Computed values

According to r2SCAN+rVV10, protactinium oxytribromide (001) on top of lanthanum oxyfluoride (100) has a work of separation of 0.171 J/m², a shortest distance across of 2.75 Å and an interface dipole of 0.594 eV.
According to r2SCAN+rVV10, iridium monosilicide (010) on top of Ba₄Ta₂O₉(0001) has a shortest distance across of 3.40 Å and an interface dipole of 1.47 eV.
At the r2SCAN+rVV10 with HSE06 band edges level, R-3m RbSmO2(10-11) on Fd-3m Si(111), fit 2 (remark: 4f levels left out) shows a valence offset (film less substrate) of -3.31 eV and a conduction offset (film less substrate) of 0.461 eV.
According to r2SCAN+rVV10, V₂B₃(010) on top of zinc chloride (010) (remark: this method failed a lab check: work of separation) has a work of separation of 1.55 J/m².
At the DD-r2SCANH with spin-orbit coupling level, RbLaS₂ (R-3m, rhombohedral) shows a theoretical band gap of 4.22 eV. As measured, RbLaS2 (R-3m) has an optical gap of 3.84 eV (at room temperature, from photoluminescence excitation spectra, on an Eu-doped single crystal).
According to r2SCAN+rVV10 with HSE06 band edges, a film of Pd₁₃Te₃(100) on beryllium telluride (100) (remark: this method failed a lab check: a barrier's change between two metals on one substrate) has an electron barrier of 1.61 eV and a hole barrier of 0.779 eV.
At the r2SCAN+rVV10 level, LaMg₂(111) on top of tantalum(V) nitride (001) shows a shortest distance across of 2.19 Å and an interface dipole of 0.00399 eV.
At the r2SCAN level, Lu₃Rh₂In₃ (P-62m, hexagonal) shows a bulk modulus of 93 GPa.
At the r2SCAN+rVV10 level, ScNiSb(110) on top of indium oxyfluoride (101) shows a work of separation of 2.09 J/m², a shortest distance across of 1.97 Å and an interface dipole of -1.03 eV.
According to r2SCAN+rVV10 with HSE06 band edges, lithium orthotantalate (001) on a barium zirconate (100) substrate has a valence offset (film less substrate) of -0.527 eV and a conduction offset (film less substrate) of 0.951 eV.
According to r2SCAN+rVV10, bismuth germanate (100) on top of hexagonal cadmium selenide (11-20) has a work of separation of 0.487 J/m², a shortest distance across of 2.25 Å and an interface dipole of 0.0233 eV.
According to r2SCAN, MnCo (Pm-3m) has a shear modulus of 119 GPa and a Young's modulus of 299 GPa.
According to r2SCAN+rVV10, the rhodium(001)/zinc metatitanate (10−14) interface (remark: this method failed a lab check: a work of adhesion's change between two substrates) has a work of separation of 1.56 J/m², a work of adhesion (at most twice the metal's surface energy) of 1.56 J/m² and a contact angle of 119 degrees.
According to r2SCAN+rVV10 with HSE06 band edges, barium iodide (001) on a silicon(111) substrate, fit 2 has a valence offset (film less substrate) of -2.28 eV and a conduction offset (film less substrate) of 0.500 eV.
At the r2SCAN+rVV10 with HSE06 band edges level, a film of ruthenium(0001) on CaZn₂P₂(0001) (remark: this method failed a lab check: a barrier's change between two metals on one substrate) shows an electron barrier of 0.493 eV and a hole barrier of 1.00 eV.
According to r2SCAN+rVV10, rhombohedral indium monoselenide (0001) on top of rubidium hexachlorotellurate (111) has a work of separation of 0.214 J/m², a shortest distance across of 3.53 Å and an interface dipole of 0.228 eV.
According to r2SCAN+rVV10, hexagonal niobium nitride (10-10) on top of potassium niobate (010), fit 3 has a shortest distance across of 1.91 Å and an interface dipole of 1.46 eV.
According to r2SCAN+rVV10, trivanadium silicide (110) on top of copper(111), fit 2 has a work of separation of 3.85 J/m², a shortest distance across of 2.43 Å and a contact potential of -1.07 eV.
At the r2SCAN+rVV10 level, Gd₂BiO₂(101) on top of hafnium disulfide (0001) (remark: this method failed a lab check: work of separation) shows a work of separation of 0.743 J/m².
According to r2SCAN+rVV10 with HSE06 band edges, P63/mmc YSF(10-10) on P4mm BaTiO3(100), fit 2 has a valence offset (film less substrate) of 0.598 eV and a conduction offset (film less substrate) of 0.847 eV.
According to r2SCAN with HSE06 band edges, Mo2C on AlAs(001) (remark: this method failed a lab check: a barrier's change between two contacts on one III–V crystal; this method failed a lab check: a barrier's change between two nitrides or other such compounds on Si or Ge) has an electron barrier of 0.761 eV and a hole barrier of 1.23 eV.
According to r2SCAN with HSE06 band edges, osmium/cadmium sulfide (10-10) (remark: this method failed a lab check: a barrier's change between two contacts on one III–V crystal; this method failed a lab check: a barrier's change between two nitrides or other such compounds on Si or Ge) has an electron barrier of 0.00198 eV and a hole barrier of 2.16 eV. Experimentally, Os on CdS has a Schottky barrier for electrons of 0.53 eV (300 K, n-type, highest reported value).
According to r2SCAN+rVV10, InGaP₂(112) [zincblende (110)] on top of copper tantalum sulfide (110) has a work of separation of 0.950 J/m², a shortest distance across of 2.18 Å and an interface dipole of 0.271 eV.
At the r2SCAN+rVV10 level, Pm-3m YZn(110) on P42/mnm CrO2(110) shows a work of separation of 4.65 J/m², a shortest distance across of 2.07 Å and a contact potential of -2.32 eV.
At the r2SCAN+rVV10 level, potassium hexachloroplatinate (111) on top of germanium(111) shows a work of separation of 0.707 J/m², a shortest distance across of 2.26 Å and an interface dipole of 0.240 eV.
At the r2SCAN+rVV10 with HSE06 band edges level, silicon carbide (110) [F-43m] on a zinc gallate (110) substrate shows a valence offset (film less substrate) of 3.07 eV and a conduction offset (film less substrate) of 0.873 eV.
At the r2SCAN+rVV10 level, the silver(001)/V-terminated vanadium aluminum carbide (0001) interface shows a work of separation of 3.14 J/m², a work of adhesion (at most twice the metal's surface energy) of 2.59 J/m², a contact angle of 0 degrees and a spacing of 2.31 Å.
According to r2SCAN with HSE06 band edges, Sc₃Si₅/gallium phosphide (100) (remark: this method failed a lab check: a barrier's change between two contacts on one III–V crystal; this method failed a lab check: a barrier's change between two nitrides or other such compounds on Si or Ge) has an electron barrier of 0.946 eV and a hole barrier of 1.29 eV.
According to r2SCAN+rVV10, P63/mcm Y5Ge3(10-10) on Fm-3m TaN(100) has a work of separation of 2.24 J/m², a shortest distance across of 2.31 Å and a contact potential of 0.0986 eV.
According to r2SCAN+rVV10 with HSE06 band edges, copper zinc silicon sulfide (010) on a gallium(II) sulfide (0001) substrate has a valence offset (film less substrate) of 0.944 eV and a conduction offset (film less substrate) of 1.37 eV.
According to r2SCAN+rVV10, I4/mmm VNi3(112) on Pnma NiSi(011) has a work of separation of 4.07 J/m², a shortest distance across of 2.10 Å and a contact potential of 0.318 eV.
According to r2SCAN+rVV10 with HSE06 band edges, Cmce Bi2TeO6(110) on R-3m RbErO2(10-11) (remark: 4f levels left out) has a valence offset (film less substrate) of -0.292 eV and a conduction offset (film less substrate) of -2.42 eV.